At the DFT (PBEsol) level, Na₂SnMg₂Te₄ (space group C2/m) shows a K0 of 21 GPa. At the DFT (r2SCAN) level, TiPd₂Zn (space group I4/mmm) shows a cell length a of 3.953 angstrom, a cell length c of 7.440 angstrom, a ρ_calc of 9.316 g/cc and an average nearest-neighbor distance ⟨dNN⟩ of 2.714 angstrom. According to PBEsol+DMFT, VRuCuZn (space group F-43m) has a calculated E_gap of 0.00 eV. Experiment gives unstrained P (Cmce) a volume of 19.03 Å³/atom (293 K, diffraction). According to r²SCAN+D3(BJ), black phosphorus (P) (-2.25% uniaxial strain along [100]) has a volume of 19.3 Å³ per atom. At the SevenNet-l3i5 (machine-learned potential) level, KLi₂VO₄ (space group I-42m) shows a wavenumber of the lowest-lying optical phonon at the Brillouin zone centre (negative if imaginary) of 147.4 cm⁻¹. At the hybrid DFT (HSE06) level, Cu₂CdSiSe₂Te₂ (space group Fmm2) shows a calculated direct band gap of 1.194 eV and a hole effective mass (harmonic mean over directions) of 0.305 m₀. According to PET-OMAD-S (machine-learned potential), Pt₅Al (space group Cmmm) has a K0 of 247 GPa. According to optB88-vdW, Sc₆Ir₃Ni₂Pd (space group Cmmm) (remark: doubtful: it includes the strain energy of another functional's geometry) has a formation energy from the elements of -0.93 eV atom⁻¹. According to DFT (r2SCAN), V₂Mn (space group I4/mmm) (-1.5% biaxial strain in the (110) plane) has an average DOS within approximately ±0.2 eV of the Fermi level of 0.461 states/eV per atom, an average Fermi velocity of 5.236 10⁵ m/s, a total energy per atom referenced to zero strain of 6.488 meV/atom and a half-trace of the in-plane stress tensor (compression negative) of -5.922 GPa. According to hybrid DFT (HSE06), W₂RuCu (space group Cmmm) has a formation energy from the elements of 0.26 eV atom⁻¹. According to DFT (r2SCAN), La₂PdGe (space group Amm2) has a formation energy from the elements of -0.91 eV atom⁻¹. According to hybrid DFT (HSE06), AuPdSn (space group P4/nmm) has an average DOS within approximately ±0.2 eV of the Fermi level of 0.393 states/eV per atom. At the GFN1-xTB (tight binding) level, Ge₃Si (space group Pmma) (+3% biaxial strain in the (010) plane) shows a volume of 24.7 Å³ per atom. At the hybrid DFT (HSE06) level, MgZnGeSe4 (space group I-4) shows a calculated E_gap of 2.89 eV. According to rev-vdW-DF2, ZrSc₃Au₄ (space group I4mm) has an average DOS within approximately ±0.4 eV of the Fermi level of 1.000 states/eV per atom. At the DFT (r2SCAN) level, Y₃SbS₂ (space group Immm) (remark: without LO-TO splitting) shows a highest Γ-point phonon frequency of 267 cm⁻¹. At the DFT (PBEsol) level, Ni₄Zn₃Al (space group I4/mmm) (at 2.5 GPa) shows a calculated E_gap of 0.00 eV. According to DFT (PBEsol), FrKCl₂ (space group R-3m) has an electron effective mass of 0.38 m₀. At the PBEsol+SOC level, La2Co2NiPtAs4 (space group C222) shows an average DOS within approximately ±0.4 eV of the Fermi level of 0.756 states/eV per atom, a highest spin magnetic moment among all atomic sites of 0.855 μB and a largest single-atom μ_orb (magnitude) of 0.058 μB. According to r²SCAN+rVV10, InMnGaF₆ (space group P312) (+3% biaxial strain in the (0001) plane, other dimensions held) has a calculated E_gap of 3.13 eV. According to DFT (PBEsol), CaZn₂P (space group Cm) has a formation energy from the elements of -0.42 eV atom⁻¹. According to BEEF-vdW, Ti₈Mo₂NiPt (space group I4/mmm) (+1.5% biaxial strain in the (100) plane) has a volume of 16.1 Å³ per atom. According to hybrid DFT (HSE06), Ag₂HgGeTe₄ (space group I-4) (-1.5% biaxial strain in the (001) plane) has a volume of 32.1 Å³ per atom. At the WC level, full-Heusler TiFe₂Sn (+1.8% shear strain between [001] and [110]) shows an average DOS within approximately ±0.2 eV of the Fermi level of 0.258 states/eV per atom and an average Fermi velocity of 1.504 10⁵ m/s. According to DFT (r2SCAN), Ga₂Al₂N₃P (space group P3m1) (+1.6% biaxial strain in the (0001) plane) has a wavenumber of the lowest-lying optical phonon at the Brillouin zone centre (negative if imaginary) of 80.31 cm⁻¹. At the PET-MAD-S 1.6 (machine-learned potential) level, TiMoCAs (space group P6₃mc) shows a wavenumber of the lowest-lying optical phonon at the Brillouin zone centre (negative if imaginary) of 93.53 cm⁻¹. According to r²SCAN+SOC, KTlH₂Br₄ (space group I422) has an electron effective mass of 0.68 m₀. At the r²SCAN+D3(BJ) level, KLaSi2O6 (space group Fm-3m) shows a volume of 9.7 Å³ per atom. According to LAK, BeCu₂ (space group I4/mmm) has a formation energy from the elements of -0.02 eV atom⁻¹. According to WC, iron(II) pyrophosphate (Fe₂P₂O₇) (space group C2/m) has a highest spin magnetic moment among all atomic sites of 3.656 μB. At the rev-vdW-DF2 level, MgB (space group R-3m) shows a volume of 12.8 Å³ per atom. At the DFT (r2SCAN) level, Li₂MgCdSb₂ (space group P-4m2) shows a formation energy from the elements of -0.59 eV atom⁻¹.